formula	symmetry	case	measured	functional	remark	calculated band gap [eV]
Hf2ZrSe6	Cm	-	-	evGW0@PBEsol	-	1.26
AlRhF6	R-3	+1.5% axial strain in the [1-100] direction	-	B3PW91	-	4.49
Pd2PtAl	P4/mmm	-	-	HSE06	-	0.00
K2AcSbS4	P2/m	-	-	HSE06	-	2.08
WTlOI4	C2/m	-	-	optB86b-vdW	-	0.00
TiZnSb	P4/nmm	-	-	HSE06	-	0.00
ordered Sc0.25In0.25Al0.5N	C2/m	-	-	DD-PBE0	-	2.96
ZrTaSnS6	P3m1	under an applied pressure of 1 GPa	-	HISS	-	0.00
K4CdAs2	R-3m	at 4 GPa	-	LAK	-	1.32
2H-tantalum disulfide	P6_3/mmc	+3% biaxial strain parallel to (0001)	-	LDA	-	0.00
Sr2AuAg	P4/mmm	-	-	HISS	-	0.00
MgCd2Se3	P3m1	-	-	HSE06	-	1.92
scandium(III) telluride	C2/c	under an applied pressure of 2 GPa	-	WC	-	0.00
Mn3Pd2	P4/mmm	-	-	optB88-vdW+SOC	not the ground state; doubtful	0.00
Cu3Sc3SiSe8	P-4	-	-	HSE06	-	2.28
Ta3Mo3Pt2	R32	-	-	r2SCAN	-	0.00
Cd2Sn2As2BiSb	C2	at 1 GPa	-	HISS	-	0.28
ordered AlP0.5As0.25Sb0.25	P3m1	-	-	HSE06	-	1.11
HfSiC2	P63mc	-	-	HSE06	-	1.80
ZrZnBi	I4/mmm	-	-	HSE06	-	0.00
Pb2S3	C2/m	-	-	HISS+SOC	doubtful: so small a gap may close between the k-points	0.06
Rb2ZnBr4	I4/mmm	-	-	HSE06	-	3.53
GaAl2N3	P-3m1	-1% axial strain in the [11-20] direction	GaAl2N3 (alloy, P63mc): band gap = 4.87 eV (film, optical transmittance and reflectance)	B1WC	-	4.21
YLiAu4	R3m	-	-	HSEsol	-	0.00
boron nitride	P-6m2	+0.5% axial strain in the [0001] direction	unstrained BN (P-6m2): optical gap = 6.04 eV (deep-UV cryogenic micro-photoluminescence of the exciton)	DD-PBE0	-	6.48
BaAlAu2Ga	I-4m2	-	-	r2SCAN+D3(BJ)-ATM+SOC	-	0.00
Ga3PSb2	P3m1	shear strain of +1.5% between the [0001] and [11-20] directions	-	HSE06	-	0.00
zirconia	P4_2/nmc	-	band gap = 5.8 eV (tetragonal)	DSH	-	6.69
LaRh2Zn3	P6/mmm	+2% axial strain in the [1-100] direction	-	HSE06	-	0.00
Ca6ZrSe8	Fm-3m	+1.2% biaxial strain parallel to (111)	-	HSE06	-	2.52
BaHfAs2O8	P-3	-	-	B3LYP	-	6.27
CoNi3S4	P-43m	-	-	WC	-	0.00